Computed values

HSE06 run on hafnium niobium cobalt silicide (HfNbCoSi2) (space group No. 12) finished: computed band gap = 0.00 eV
vdW-DF run on lithium cadmium indium selenide (LiCd2InSe4) (space group No. 121), +3% (001) biaxial strain, out-of-plane dimension fixed finished: computed band gap = 1.17 eV
optB86b-vdW run on Mn5Fe intermetallic (space group No. 38) finished: computed band gap = 0.00 eV
optB88-vdW run on GeSe (germanium selenide) (space group No. 194), +2.4% (10-10) biaxial strain, out-of-plane dimension fixed finished: computed band gap = 0.00 eV; vs lab value: unstrained GeSe (orthorhombic, Pnma): band gap = 1.16 eV
BEEF-vdW run on Zn8SeTe7 (space group No. 25), [100]–[001] shear strain: +1.2% finished: computed band gap = 1.03 eV
PBEsol run on BaCuTeO6 (space group No. 162) finished: computed band gap = 0.00 eV
GW (G0W0 from r2SCAN) run on MgAg2GeTe4 (space group No. 40) finished: computed band gap = 0.85 eV
HSE06 run on Ag2CdSiO4 (space group I-4) finished: computed band gap = 1.23 eV
HSE12s run on Sr4ZnCdPb4O2S12 (space group No. 81) finished: computed band gap = 2.09 eV
HISS run on MnSnSe4 (space group P2/m), spins 90° spiral finished: computed band gap = 0.00 eV
mTASK run on Rb2SiH6 (space group No. 225), (111) biaxial strain, ε = -3% finished: computed band gap = 6.94 eV
HSE06+D3(BJ) run on vanadium tin selenide (VSn3Se8) (space group No. 164), (0001) biaxial strain, ε = -0.75% finished: computed band gap = 0.00 eV
r2SCAN run on Mg3BN3 (magnesium boron nitride) (space group No. 123), (100) biaxial strain, ε = -0.75% finished: computed band gap = 0.53 eV
rev-vdW-DF2 run on Ga4S2Se3Te (space group No. 6) finished: computed band gap = 0.00 eV
HSE12s run on barium cadmium gold arsenide (BaCdAu2As2) (space group No. 164) finished: computed band gap = 0.00 eV
HSEsol run on Ca3GeO5 (space group P-43m), -0.5% biaxial strain in the (001) plane finished: computed band gap = 3.94 eV
HSE06+D3 run on GeF4 (space group C2/c) finished: computed band gap = 8.31 eV
DD-r2SCANH run on LiTaO3 (lithium tantalate) (space group No. 62), at a pressure of 3 GPa finished: computed band gap = 5.08 eV; vs lab value: LiTaO3 (R3c) at ambient pressure: band gap = 4.64 eV (optical absorption edge)
HSE06 run on cesium iridium sulfide (Cs4IrS4) (space group No. 12), ε_[100] = +1.5%, uniaxial (remark: not the ground state) finished: computed band gap = 0.89 eV
r2SCAN run on Si3As4 (space group No. 215), ε_[111] = -3%, uniaxial finished: computed band gap = 0.51 eV
HSE12 run on MnPd8 intermetallic (space group No. 139), (110) biaxial strain, ε = -1% finished: computed band gap = 0.00 eV
HSE06 run on calcium hafnium titanium oxide (Ca2HfTiO6) (space group No. 87), at a pressure of 3 GPa finished: computed band gap = 4.66 eV
HISS+SOC run on C12H30I4N2 (space group No. 12), at a pressure of 6 GPa finished: computed band gap = 2.79 eV
HSE06 run on Cd3Se2S (space group Pm) finished: computed band gap = 1.70 eV
SOGGA run on Ni5AgIn9 intermetallic (space group No. 157) finished: computed band gap = 0.00 eV
HSE06 run on TiNi3 (space group Pmmn), at 15 GPa finished: computed band gap = 0.00 eV
LDA run on CsAu2Br3 (space group Cmcm) finished: computed band gap = 1.15 eV
PBEsol+D3(BJ) run on Cd4S2SeTe (space group No. 115) finished: computed band gap = 0.37 eV
vdW-DF-cx run on hafnium zirconium molybdenum silicide (HfZrMo2Si2) (space group No. 31) finished: computed band gap = 0.00 eV
HSE06 run on Co2BO3F (space group R-3c) (remark: not the ground state) finished: computed band gap = 4.20 eV
PBEsol run on scandium gallium nitride (ScGa2N3) (space group No. 38) finished: computed band gap = 0.79 eV
r2SCAN run on manganese palladium bismuth antimonide (Mn2Pd12BiSb) (space group No. 139), ISPIN = 1 finished: computed band gap = 0.00 eV